InSeF (#12) was studied in r²SCAN+D3(BJ), where its mean atomic volume equals 21 Å3/atom.
D023 MnPd3 (I4/mmm) was studied in r2SCAN meta-GGA (remark: not the ground state), where its mean atomic volume equals 15 Å3/atom. In experiments on it, the volume is 14.83 Å³/atom (diffraction).
tetragonal Pd2USi2 (No. 139) (+2.4% biaxial strain parallel to (001)) was studied in MACE-MPA-0 (machine-learned potential), where its mean atomic volume equals 17 Å3/atom. In experiments on unstrained Pd2USi2 (I4/mmm), the volume is 17.67 Å³/atom (diffraction).
ordered BiScSe<sub>2</sub>Te<sub>0.25</sub>S<sub>0.75</sub> (#6) was studied in PET-MAD-S 1.6+D3(BJ) (machine-learned potential), where its mean atomic volume equals 26 Å3/atom.
Within DFT (PBEsol), the calcium rhodium iron germanide CaRhFeGe<sub>2</sub> (#119) is found to have a mean atomic volume of 17 Å3/atom.
Mg3Zn3S4Se2 (P3m1) (-1% uniaxial strain along [1-100]) was studied in r2SCAN meta-GGA, where its mean atomic volume equals 22 Å3/atom.
NaCl-type NpP was studied in DFT-LDA, where its mean atomic volume equals 21 Å3/atom.
Within MACE-MPA-0 (machine-learned potential), Ti5Ir6Al (Immm) is found to have a mean atomic volume of 15 Å3/atom.
PbSnS2 (P4/mmm) was studied in DFT (PBEsol), where its mean atomic volume equals 25 Å3/atom.
Within DFT-LDA, CO2 (Pa-3) is found to have a mean atomic volume of 12 Å3/atom. Experiment gives CO2 (Pa-3) a volume of 14.82 Å³/atom (150 K, diffraction).
Within SevenNet-0 (machine-learned potential), Ta5Nb3Mn4In4 (I4mm) (at 2.5 GPa) is found to have a mean atomic volume of 17 Å3/atom.
Ta3NbW2Ag2 (Pmm2) (at 3 GPa) was studied in DFT (PBEsol), where its mean atomic volume equals 17 Å3/atom.